When BiHgO2I (Pnma, orthorhombic) is calculated with r²SCAN+rVV10, the calculated bandgap energy is 1.7 eV. We ran DFT-PBEsol on YPt2Si2 (P4/nmm) and found that its ΔHf is -1.2 eV/atom. When double perovskite Sr2CuTeO6 is calculated with a test of r²SCAN's magnetic order (no splitting calculated), the HSE06 mean altermagnetic band splitting is 0.000 eV. When KHgF3 (R3c, rhombohedral) is calculated with DFT-HSE06, the calculated bandgap energy is 2.8 eV. When BaMnAs2 (Pmm2, orthorhombic) is calculated with DFT-r2SCAN, the atomic volume is 26 Å^3/atom. We ran DFT-r2SCAN on LuCuS2 (P3m1) and found that its theoretical density is 6.48 g/cm³, its formation energy ΔEcp relative to the most competing phases is -19 meV atom⁻¹ and its cohesive energy is 5.09 eV/atom. When Na2Ni3S4 (Immm, orthorhombic) is calculated with DFT-r2SCAN, the magnetic moment is 0.0 μB per atom. We ran r²SCAN+U on Cs2CeCuF6 (Fm-3m, cubic) (remark: the magnetic order is undecided) and found that its maximum local magnetic moment is 0.94 Bohr magnetons, its saturation magnetization is 0.06 T and its lowest energy among non-FM spin configurations, referenced to FM is 0.0 meV per magnetic atom. We ran DFT-r2SCAN on USbAs (P4/nmm, tetragonal) and found that its atomic volume is 25 Å^3/atom. Experimentally, it has a volume of 24.32 Å³/atom (diffraction). When ZnVO3 (Cmcm) is calculated with PBE+U, the ΔHf is -2.2 eV/atom. When NiCr(PO4)2 (C2/m, monoclinic) is calculated with DFT-r2SCAN, the magnetic moment is 0.0 μB per atom. When LaLuS3 (Pnma, orthorhombic) is calculated with DFT-PBE, the theoretical density is 5.83 g/cm³, the formation energy ΔEcp relative to the most competing phases is 26 meV atom⁻¹ and the cohesive energy is 5.62 eV/atom.